Simulation summary

Q: What does r2SCAN meta-GGA give for Pd6InPo2 (P4mm)?
A: The volume per atom is 19.7 Å3/atom.

Task: estimate the r2SCAN meta-GGA result for Cu$_2$Zn$_2$O$_3$ (C2).
Answer: volume per atom 12.7 Å3/atom

Task: estimate the r²SCAN+rVV10 result for InTeBr (P2$_1$/c).
Answer: volume per atom 34.7 Å3/atom
When InTeBr (P21/c) is measured, the volume is 34.31 Å³/atom (diffraction).

Task: estimate the r2SCAN meta-GGA result for Os$_2$Ir$_2$Pt (P3m1).
Answer: volume per atom 14.4 Å3/atom

Task: estimate the r2SCAN meta-GGA result for Y3Ni8 (P-4m2).
Answer: volume per atom 15.5 Å3/atom

Task: estimate the r2SCAN meta-GGA result for PtIn (Immm).
Answer: volume per atom 20.6 Å3/atom

Task: estimate the r²SCAN+rVV10 result for SrBe$_2$S$_3$ (Cmcm).
Answer: volume per atom 18.5 Å3/atom

Q: What does r2SCAN meta-GGA give for ScTiV$_2$Ge$_2$ (P4mm)?
A: The volume per atom is 16.0 Å3/atom.

Task: estimate the HSE06 hybrid DFT result for rock salt barium monoxide (Fm$\bar{3}$m).
Answer: volume per atom 21.2 Å3/atom

Q: What does r2SCAN meta-GGA give for NaMg$_4$V$_3$O$_{12}$ (I$\bar{4}$2d)?
A: The volume per atom is 11.3 Å3/atom.
Experimentally, NaMg4V3O12 (I-42d) has a volume of 11.45 Å³/atom (diffraction).

Task: estimate the r2SCAN meta-GGA result for Sm$_2$Bi$_4$O$_9$ (P2).
Answer: volume per atom 16.0 Å3/atom

Task: estimate the r²SCAN+rVV10 result for AcInTe$_2$ (Fm$\bar{3}$m).
Answer: volume per atom 32.6 Å3/atom

Task: estimate the r2SCAN meta-GGA result for Er$_2$ZrNi$_2$ (R$\bar{3}$).
Answer: volume per atom 20.2 Å3/atom

Task: estimate the DFT (PBE) result for CsPt$_2$Si (R$\bar{3}$m).
Answer: volume per atom 26.4 Å3/atom

Q: What does r2SCAN meta-GGA give for NiBe$_4$Al (F$\bar{4}$3m)?
A: The volume per atom is 9.0 Å3/atom.

Q: What does r2SCAN meta-GGA give for MgZnO2 (C2/m)?
A: The volume per atom is 9.5 Å3/atom.

Q: What does r2SCAN meta-GGA give for SmZnPO (R-3m)?
A: The volume per atom is 17.2 Å3/atom.

Task: estimate the DFT (PBE) result for ordered Na$_{0.5}$Li$_{0.5}$H (R$\bar{3}$m).
Answer: volume per atom 11.1 Å3/atom

Task: estimate the r2SCAN meta-GGA result for lanthanum oxyselenide (P$\bar{3}$m1).
Answer: volume per atom 20.8 Å3/atom
Experiment gives it a volume of 20.44 Å³/atom (diffraction).

Q: What does r2SCAN meta-GGA give for BeGa$_2$O$_4$ (P2$_1$/m)?
A: The volume per atom is 11.2 Å3/atom.

Q: What does DFT (PBE) give for Rh$_2$BeH$_2$ (I4/mmm)?
A: The volume per atom is 8.4 Å3/atom.

Q: What does r2SCAN meta-GGA give for ZnSn(BO$_3$)$_2$ (R$\bar{3}$)?
A: The volume per atom is 9.6 Å3/atom.

Task: estimate the r²SCAN+rVV10 result for CuZrTe$_2$ (P3m1).
Answer: volume per atom 25.3 Å3/atom

Task: estimate the r²SCAN+rVV10 result for NaPaO3 (R-3).
Answer: volume per atom 15.3 Å3/atom

Q: What does optB86b-vdW give for Tl$_3$GaS$_3$ (P$\bar{1}$)?
A: The volume per atom is 26.4 Å3/atom.

Task: estimate the r2SCAN meta-GGA result for calcium thiosilicate (Fd$\bar{3}$m).
Answer: volume per atom 22.5 Å3/atom

Q: What does HSE06+D3 give for BiCdO$_2$Br (Amm2)?
A: The volume per atom is 19.3 Å3/atom.

Task: estimate the r2SCAN meta-GGA result for ordered Li$_2$Mg$_{0.5}$Zn$_{0.5}$O$_2$ (P$\bar{3}$m1).
Answer: volume per atom 8.5 Å3/atom

Task: estimate the r2SCAN meta-GGA result for CaRuSi3 (I4mm) (no spin).
Answer: volume per atom 17.1 Å3/atom

Q: What does DFT (PBEsol) give for TbPtP (P-6m2)?
A: The volume per atom is 18.6 Å3/atom.

Task: estimate the rev-vdW-DF2 result for Ag$_2$HfCl$_6$ (P$\bar{3}$1m).
Answer: volume per atom 25.3 Å3/atom

Q: What does r²SCAN+rVV10 give for PbTh$_3$Si$_4$O$_{16}$ (P$\bar{4}$m2)?
A: The volume per atom is 13.1 Å3/atom.